compound	space group	system	experiment	method	remark	result
Ti4ZnCoN2	Amm2, #38	-	-	PET-OMat-S (machine-learned potential)	-	lowest optical phonon at the zone centre (negative if imaginary) 12.95 cm⁻¹
Sr2SSe	R-3m	-	-	HSE06+BSE	-	refractive index at 589 nm with excitons 2.458
NiAs-type SnCu	P6_3/mmc, #194	-	-	HSE03	doubtful: the k-mesh, or the interpolation on it, may be too coarse	density of states within about 0.2 eV of the Fermi level 0.278 states/eV per atom; mean Fermi velocity 12.92 10⁵ m/s
Y2GaP	C2/m, #12	-	-	PBEsol	-	volume 23.4 Å³ per atom
stannite Cu2CdSiTe4	I-42m	-2% uniaxial strain along [100]	-	HSE06	-	lowest optical phonon at the zone centre (negative if imaginary) 44.49 cm⁻¹
Sn6PbSi3	R3m, #160	-	-	PET-OMAD-S (machine-learned potential)	-	lowest optical phonon at the zone centre (negative if imaginary) 16.52 cm⁻¹
L12 FeCu3	Pm-3m, #221	-	-	PBEsol	not the ground state	lowest optical phonon at the zone centre (negative if imaginary) 160.2 cm⁻¹
K2TlInCl8	I-4, #82	-	-	r2SCAN+rVV10	-	energy of mixing from KTlCl4 and KInCl4 in the I41/a structure 0.342 meV/atom
NaAlSiSe4	I-4, #82	-	-	HSE06	without LO-TO splitting	highest zone-center phonon 428 cm⁻¹
MgCd3Te4	P3m1, #156	-	-	r2SCAN+D3(BJ)-ATM	without LO-TO splitting	highest zone-center phonon 263 cm⁻¹
Ag2ScInS4	I-4, #82	+1.2% [001]/[100] shear strain	-	r²SCAN	-	static dielectric constant 9.1
MgSnHg2S4	Cm, #8	-	-	PBEsol	-	formation energy -0.52 eV per atom
InAl2NAs2	Immm, #71	-	-	PET-OMAD-S (machine-learned potential)	-	volume 15.8 Å³ per atom
TaW3Nb2	Cmm2, #35	-	-	r²SCAN	-	density 15.07 g/cm³; mean distance to the nearest neighbour 2.752 Å; lattice constant a 3.211 Å; lattice constant b 4.562 Å; lattice constant c 13.81 Å; mean distance from the Nb site to its first shell of neighbours 2.962 Å
ZrTaMo2	Fm-3m, #225	in the unit cell of ZrTaNb2	-	r²SCAN	-	mean distance to the nearest neighbour 2.913 Å; mean distance from the Mo site to its 8 nearest neighbours 2.913 Å
Cd8S6SeTe	R3m, #160	-	-	PBEsol	-	formation energy -0.58 eV per atom
CaPdRuSi2	I-4m2, #119	-	-	MACE-MPA-0 (machine-learned potential)	without LO-TO splitting	highest zone-center phonon 340 cm⁻¹
BeHgS2	P-4m2, #115	-1.5% uniaxial strain parallel to [001]	-	HSE06	-	calculated band gap 2.04 eV
InGa3N4	R3m, #160	-	InGa3N4 (alloy, P63mc): band gap 2.55 eV (film, 105 nm, 295 K, optical transmission)	DD-RSH-CAM	-	calculated band gap 1.94 eV
LaCu2Ga3	P6/mmm, #191	under biaxial strain of -1.6% in the (10-10) plane	-	PBEsol	-	density of states within about 0.2 eV of the Fermi level 0.315 states/eV per atom; mean in-plane stress, positive in tension -2.876 GPa
Sc2FeCuCo4C2	I4/mmm, #139	-	-	rev-vdW-DF2	doubtful: the cell and its end members may not have kept one structure	energy of mixing from ScFeCo2C and ScCuCo2C in the P4/mmm structure -5.653 meV/atom
MoPt	Pmma, #51	(010) biaxial strain, ε∥ = -2.4%, ε⊥ = 0	-	SevenNet-l3i5 (machine-learned potential)	-	energy relative to the unstrained cell 37.42 meV/atom; mean in-plane stress, positive in tension -17.45 GPa
AlBN2	R3m	at 20 GPa	-	PBEsol	doubtful	lattice thermal conductivity along the c axis at 300 K 69.31 W/(m K)
Zr2Nb2CB3	Cmmm, #65	-	-	HSEsol	-	calculated band gap 0.00 eV